First-principles data

| crystal | symmetry | case | functional | result | measured |
|---|---|---|---|---|---|
| Ni₇RhYMg₃ | Cm | - | optB88-vdW | density of states within about 0.4 eV of the Fermi energy 0.920 states/eV per atom | - |
| Pb₂IrLiO₆ | R3 | - | WC | density of states within about 0.4 eV of the Fermi energy 0.371 states/eV per atom | - |
| La₃MgBa₃Se₈ | R3̄m | neutral vacancy on the Ba sublattice, 30-atom cell | PBEsol | density of states within about 0.4 eV of the Fermi energy 0.009 states/eV per atom | - |
| L12 FeNi₃ | Pm3̄m | - | AM05 | density of states within about 0.4 eV of the Fermi energy 0.905 states/eV per atom; spin polarization near the Fermi level -60.88 %; largest on-site spin moment 2.834 μ_B | ordered moment = 2.97 μB (for Fe, neutron diffraction) |